First-principles data

Within DFT (LDA), Ru$_2$Co$_3$AgAl$_6$ [P$\bar{3}$m1, No. 164] is found to have an electronic density of states near the Fermi level (within about 0.4 eV) of 0.520 states/eV per atom and a largest atomic spin magnetic moment of 0.000 μB.

The (11-20) surface of MgHg2STe2 [P3m1] (4.5 Å film) was studied in PBEsol+D3(BJ) (remark: doubtful: it includes the strain energy of another functional's geometry), where its surface energy per unit area equals 0.4 J/m2.

Within DFT (LDA), a sheet of 3R-TaS2 [R3m] (1 layer) is found to have a work function Φ of 6.2 eV. When TaS2 (P63/mmc) is measured, the work function is 5.6 eV.

Within DFT-PBE, an isolated sheet of Hf$_2$ZrSnSe$_4$Te$_3$S (remark: doubtful) is found to have a work function Φ of 5.2 eV.

CoAgSiGe [Pmc21] was studied in DFT-PBEsol, where its E$_{form}$ equals -0.1 eV per atom.

SmMn$_2$Si$_2$ [I4/mmm, No. 139] was studied in DFT-r2SCAN (remark: doubtful), where its electronic density of states near the Fermi level (within about 0.4 eV) equals 1.060 states/eV per atom and its spin polarization ratio near the Fermi energy equals 28.50 %.

Within DFT-r2SCAN, w-BN [P63mc] is found to have a lattice parameter a of 2.544 Å and a c of 4.208 Å. Experiment gives it a = 2.553, c = 4.228 Å (wurtzite, XRD).

Within DFT-PBEsol, a (11$\bar{2}$0)-oriented Cd$_2$SSe surface [P3m1, No. 156] (4.2 Å slab) is found to have a calculated E$_{gap}$ of 2.3 eV.

Within SevenNet-0 (machine-learned potential), GeSi$_3$C$_3$Sn [R3m, No. 160] is found to have an E$_{form}$ of 0.3 eV per atom.

Hg substituting for B in zinc-blende BP [F-43m] (1 in 27) was studied in DFT-r2SCAN (remark: doubtful), where its net μ$_{spin}$ per cell equals 0.406 μB and its largest atomic spin magnetic moment equals 0.049 μB.

Within DFT-PBE, a (100)-oriented NiFe surface [C2/m, No. 12] (4.1 Å slab) is found to have a net spin moment of 1.7 Bohr magnetons per atom.

Sb substituting for Mg (site 2 of 2) in Mg2Zn3S5 [R3m] (1 in 8) was studied in r2SCAN+D4, where its net μ$_{spin}$ per cell equals 1 μB and its largest atomic spin magnetic moment equals 0.234 μB.

Within r2SCAN+rVV10, neutral antisite Mg on the Si sublattice in spinel Mg$_2$SiO$_4$ (calculated in a cell of 56 atoms) is found to have a net μ$_{spin}$ per cell of 0.000 μB and a largest atomic spin magnetic moment of 0.000 μB.

A neutral missing Si atom in willemite-II Si$_3$N$_4$ (calculated in a cell of 28 atoms) was studied in DFT-PBEsol, where its net μ$_{spin}$ per cell equals 4 μB and its largest atomic spin magnetic moment equals 0.615 μB.

SnSi$_3$Ge$_4$ [P$\bar{4}$3m, No. 215] was studied in GFN1-xTB (tight binding), where its polycrystalline transverse sound velocity equals 2.749 km s⁻¹ and its elastic Debye temperature θ$_D$ equals 317.1 K.

A neutral missing O atom (site 4 of 8) in SiO$_2$ [P1, No. 1] (calculated in a cell of 24 atoms) was studied in DFT-PBE, where its average outward relaxation of the first-neighbor shell around the defect equals -0.210 Å and its greatest distance moved by any host atom equals 0.392 Å.

Cl replacing S in CuAl$_2$O$_2$S$_2$ [Imma, No. 74] (on 1 of 8 sublattice sites) was studied in PET-OMat-S (machine-learned potential), where its substitution energy equals -0.8 eV.

Within MACE-MPA-0 (machine-learned potential), the (11-20) surface of FeSe [P63/mmc] (5.6 Å film) is found to have a surface energy per unit area of 0.5 J/m2.

Neutral antisite Sb on the Bi sublattice (site 1 of 2) in a sheet of Bi$_2$InSbTe$_6$ (calculated in a cell of 20 atoms) was studied in HSE06@PBE (remark: doubtful), where its EA equals 4.8 eV.

TlGaSeTe [P$\bar{6}$m2, No. 187] was studied in PBE+D3(BJ), where its lattice parameter a equals 4.129 Å and its c equals 16.74 Å.

Within PET-MAD-S 1.6 (machine-learned potential), Ta2NbC3 [Immm] is found to have an atomic volume of 11 Å³ per atom.

Within DFT-PBE, a (10$\bar{1}$0)-oriented Be$_2$Mn surface [P6$_3$/mmc, No. 194] (10.7 Å slab) (remark: doubtful) is found to have a work function Φ of 4.6 eV.

Within DFT-PBEsol, Ga$_2$PAs [Cm, No. 8] is found to have an atomic volume of 21 Å³ per atom.

GaAl2P3 [Imm2] was studied in DFT-PBE, where its lattice parameter a equals 3.896 Å, its b-axis lattice constant equals 11.69 Å, its c equals 5.505 Å, its mass density equals 2.870 g/cc, its average nearest-neighbor distance ⟨d$_{NN}$⟩ equals 2.384 Å and its P–neighbour distance averaged over the 4 closest atoms equals 2.385 Å.

Within PET-OMAD-S (machine-learned potential), a (11$\bar{2}$0)-oriented B4 MgO surface (9.9 Å slab) is found to have a surface energy per unit area of 1.5 J/m2. When MgO (Fm-3m) is measured, the surface energy is 1.2 J/m² (single crystal, solid-vapour).

IrPt$_2$NiAl$_4$ [Pmm2, No. 25] was studied in DFT-PBE, where its electronic density of states near the Fermi level (within about 0.4 eV) equals 0.382 states/eV per atom.

RuCu4Al10 [R-3m] was studied in DFT-PBEsol, where its electronic density of states near the Fermi level (within about 0.4 eV) equals 0.341 states/eV per atom.

a (11$\bar{2}$0)-oriented CdZnSe$_2$ surface [R3m, No. 160] (4.1 Å slab) was studied in HSE06@PBE, where its calculated E$_{gap}$ equals 3.0 eV. In the lab, bulk CdZnSe2 (alloy, F-43m) shows a band gap of 2.1 eV (experimental value quoted from Adachi's 2009 compilation).

A neutral missing Al atom (site 5 of 6) in GaAl$_6$P$_7$ [Cm, No. 8] (calculated in a cell of 42 atoms) was studied in DFT-PBEsol (remark: doubtful), where its net μ$_{spin}$ per cell equals 0.500 μB and its largest atomic spin magnetic moment equals 0.069 μB.

a (11$\bar{2}$0)-oriented ZrTaC$_2$ surface [R$\bar{3}$m, No. 166] (9.6 Å slab) was studied in DFT-PBE, where its work function Φ equals 3.6 eV.

Within DFT-PBEsol, a (110)-oriented LiAgCl$_2$ surface [P4/mmm, No. 123] (5.3 Å slab) is found to have a calculated E$_{gap}$ of 1.6 eV.

Within DFT-PBE, Ge substituting for Mn in Ir4Mn3Al [Im-3m] (1 in 12) (remark: doubtful: it includes the strain energy of another functional's geometry) is found to have a substitution energy of -0.2 eV.